Computed values

| Compound | Symmetry | System | Theory | Result | observed |
|---|---|---|---|---|---|
| CuAgNiSn2 | P3m1 | - | MACE-MPA-0 (machine-learned potential) | volume 18.2 Å³ per atom | - |
| Hf4Mo | C2/m | - | rev-vdW-DF2 | density of states within about 0.2 eV of the Fermi level 1.038 states/eV per atom | - |
| Ga2STe2 | Imm2 | (100) in-plane biaxial strain of -0.75% | LDA | hole mass (harmonic mean over directions) 0.325 m_e | - |
| Fe5Ge | P-3m1 | - | PBEsol | lattice constant a 3.976 Å; lattice constant c 4.878 Å; density 8.748 g/cm³; mean distance to the nearest neighbour 2.411 Å; shortest distance from Fe to its first shell of neighbours 2.397 Å; longest distance from Fe to its first shell of neighbours 2.863 Å | - |
| MnFeGe | P63/mmc | at 9 GPa | PBEsol | change in volume -3.898 % | - |
| SnGeSi8 | Imm2 | -1% uniaxial strain along [001] | HSE06 | calculated smallest direct gap 0.776 eV; energy relative to the unstrained cell 0.824 meV/atom; uniaxial stress, positive in tension -1.207 GPa | - |
| Zr5Sb4 | P6_3/mcm | - | optB88-vdW | density of states within about 0.4 eV of the Fermi level 0.609 states/eV per atom | - |
| β-PbO | Pbcm | - | LDA | calculated smallest direct gap 2.215 eV | PbO (P4/nmm): smallest direct gap 2.84 eV (300 K, optical absorption) |